According to r2SCAN+D3(BJ), AlInP2 [P-4m2] (remark: doubtful: it includes the strain energy of another functional's geometry) has an E_form of -0.52 eV atom⁻¹.
At the PET-MAD-S 1.6 (machine-learned potential) level, a nanosheet of NbScS4 [P2/m] (thickness 1 layer) (remark: doubtful: it includes the strain energy of another functional's geometry) shows an E_form of -1.47 eV atom⁻¹.
At the AM05 level, TaP4 [P4/mmm] shows an E_form of -0.28 eV atom⁻¹.
According to PBEsol, Bi3Li2NaS6 [C2/m] (remark: doubtful: it includes the strain energy of another functional's geometry) has an E_form of -0.77 eV atom⁻¹.
At the LDA level, a nanosheet of Ge4SeS3 shows an E_form of -0.22 eV atom⁻¹.
At the MACE-MPA-0 (machine-learned potential) level, Cd2MgTe3 [P3m1] shows an E_form of -0.62 eV atom⁻¹.
At the SevenNet-l3i5 (machine-learned potential) level, Na5SrCaP3 [I-4m2] shows an E_form of -0.54 eV atom⁻¹.
According to r2SCAN, Nb4P4SeS3 [C2] (remark: doubtful: it includes the strain energy of another functional's geometry) has an E_form of -0.93 eV atom⁻¹.
According to PBEsol, ZrHfS2TeSe [C2] has an E_form of -0.93 eV atom⁻¹.
At the PBEsol level, SnSiO4 [I-4] shows an E_form of -2.05 eV atom⁻¹.
According to r2SCAN+D3(BJ), Al3Ga3As3Sb2P [P31m] has an E_form of -0.41 eV atom⁻¹.
At the PBE level, CdZn3Au4 [R-3m] (remark: doubtful: it includes the strain energy of another functional's geometry) shows an E_form of -0.09 eV atom⁻¹.
According to revPBE, PtCoOSe [R3m] (remark: doubtful: it includes the strain energy of another functional's geometry) has an E_form of -0.14 eV atom⁻¹.
According to r2SCAN+D4, antimony telluride (Sb2Te3) [R-3m] (remark: doubtful: it includes the strain energy of another functional's geometry) has an E_form of -0.12 eV atom⁻¹. When Sb2Te3 (R-3m) is measured, the formation enthalpy is -56.5 kJ/mol, or -0.117 eV/atom (rhombohedral, 298 K).
At the PBEsol level, cubic strontium fluoride (remark: doubtful: it includes the strain energy of another functional's geometry) shows an E_form of -3.95 eV atom⁻¹. Measurements on SrF2 (Fm-3m) find a formation enthalpy of -1214 kJ/mol (298 K).
At the r2SCAN level, TiScB4 [Immm] (remark: doubtful: it includes the strain energy of another functional's geometry) shows an E_form of -0.98 eV atom⁻¹.
According to LDA, Hf3C2N [Immm] (remark: doubtful: it includes the strain energy of another functional's geometry) has an E_form of -1.59 eV atom⁻¹.
At the optB86b-vdW level, a nanosheet of Sn2WNbS8 [Cm] (thickness 1 layer) (remark: doubtful: it includes the strain energy of another functional's geometry) shows an E_form of -0.47 eV atom⁻¹.
At the RPBE level, Co3Ti3Ge2Si [P-6] (remark: doubtful: it includes the strain energy of another functional's geometry) shows an E_form of -0.59 eV atom⁻¹.
According to PET-MAD-S 1.6 (machine-learned potential), CuTi [P4/mmm] (remark: doubtful: it relaxed to a cell whose proportions differ from the given one's by over 8%) has an E_form of -0.06 eV atom⁻¹. As measured, CuTi (P4/nmm) has a formation enthalpy of -19.2 kJ/mol, or -0.0995 eV/atom (powder, high-temperature calorimetry).
According to PBE, LiCs2SbI6 [Amm2] has an E_form of -1.10 eV atom⁻¹.
According to r2SCAN, Rh3Hf3Si2Ge [P-6] has an E_form of -1.05 eV atom⁻¹.
According to PET-OMat-S (machine-learned potential), Pd2CaGe2 [I4/mmm] has an E_form of -0.71 eV atom⁻¹.
At the PBE level, GaAl3N4 [P63mc] shows an E_form of -1.17 eV atom⁻¹.
At the PBEsol level, In2AsSb [Pmn21] shows an E_form of -0.12 eV atom⁻¹.
According to r2SCAN, NiPt2Pd3Si2Ge [Pm] has an E_form of -0.62 eV atom⁻¹.
At the PBEsol level, Zn2AsBr [P2] shows an E_form of -0.34 eV atom⁻¹.
At the r2SCAN level, Li2TaNbO6 [I4mm] (remark: doubtful: it includes the strain energy of another functional's geometry) shows an E_form of -2.75 eV atom⁻¹.
At the LDA level, GaB3Sb4 [P-43m] shows an E_form of 0.38 eV atom⁻¹.
According to MACE-MPA-0 (machine-learned potential), Ti4CN [C2/m] has an E_form of -0.99 eV atom⁻¹.
At the rev-vdW-DF2 level, Al2Y2GeSi [C2/m] (remark: doubtful: it includes the strain energy of another functional's geometry) shows an E_form of -0.69 eV atom⁻¹.
At the PBEsol level, Mg3CdO4 [Amm2] shows an E_form of -2.24 eV atom⁻¹.